- Ti2WCu [P4/mmm], neutral W vacancy (VW), periodic cell with 32 atoms: BEEF-vdW near-Fermi-level density of states (DOS, window half-width ≈ 0.4 eV) 1.071 states/eV per atom
- BaAu2GaSi [P4/nmm], neutral Ga vacancy (VGa), relative to the pure elements, supercell of 30 atoms: OFR2 (remark: doubtful: it includes the strain energy of another functional's geometry) ΔEf 1.10 eV
- CaFe2SiP [I4mm], neutral Si-on-Fe antisite, 25-atom cell: r2SCAN avg. 1NN radial relaxation around the defect (+ outward, − inward) 0.157 Å, maximum host-atom displacement Δr_max 0.175 Å
- AgSbS2 [Pnma]: PBEsol average volume per atom 22.7 A^3/atom [measured: AgSbS2 (C2/c): volume = 23.17 Å³/atom (diffraction)]
- Ba2CaAg2S4(0 1 0) slab [C2/m], 8.1 Å thin film: r2SCAN CBM depth below vacuum 2.59 eV
- Ti5Ru2C3 [R-3m], neutral C vacancy (site 1 of 2), 40-atom cell, from the pure elements: r2SCAN ΔEf 1.87 eV
- ZrPtSe2Te2 [P3m1], Cl substituting for Se (ClSe) (next to 3 Zr), site fraction 1/8: r2SCAN+SOC (remark: doubtful: it includes the strain energy of another functional's geometry) ΔE_sub -0.37 eV
- BaCaSb(1 0 0) slab [P4/nmm], 4.9 Å thin film: PBEsol work function Φ 2.31 eV
- Sc2Zr2Ag [I4/mmm]: SevenNet-l3i5 (machine-learned potential) minimum optical phonon frequency ω_min at the Γ point (imaginary modes negative) 59.61 cm^-1
- VAu6Cu [Pmmm], neutral Au vacancy (Vac_Au) (site 2 of 4), periodic cell with 32 atoms: AM05 near-Fermi-level density of states (DOS, window half-width ≈ 0.4 eV) 0.690 states/eV per atom, total spin magnetic moment of the cell 0.000 Bohr magnetons, largest on-site spin moment 2.538 Bohr magnetons
- RuPt(11-20) slab [R-3m], 6.8 Å thin film: MS-PBEl (remark: doubtful: it includes the strain energy of another functional's geometry) E_surf 2.61 J/m²
- TiNiCu2, (001) film, about 10 Å thick ({001} on the underlying tetragonal axes), with Ag for the outermost Cu: HSE06 computed electronic band gap 0.00 eV
- Sr2ZrSnO6 [P21/c], (010) surface, 5.8 Å film: HSE06 CBM depth below vacuum 1.72 eV
- Ti4FePd3(1 1 0) slab [P4/mmm], 6.0 Å thin film: r2SCAN near-Fermi-level density of states (DOS, window half-width ≈ 0.2 eV) 0.899 states/eV per atom
- Ni2AgCuAl6 [P3m1]: MACE-MPA-0 (machine-learned potential) minimum optical phonon frequency ω_min at the Γ point (imaginary modes negative) 82.24 cm^-1
- TlNbOBr4 [C2], sheet, 1 layer: r2SCAN CBM depth below vacuum 5.45 eV